Compound, Space group, Functional, Largest atomic moment [μB], Magnetisation [T], Lead of parallel spins over the best other order [meV per magnetic atom], experiment
CaTi2O4, Cmcm, r2SCAN+U, 0.64, 0.00, -112, -
V2O3, Ia-3, HSE06 hybrid DFT, 1.54, 0.00, -12, "ordered moment = 0.4 μB (cubic bixbyite, for V, 4 K, neutron powder diffraction)"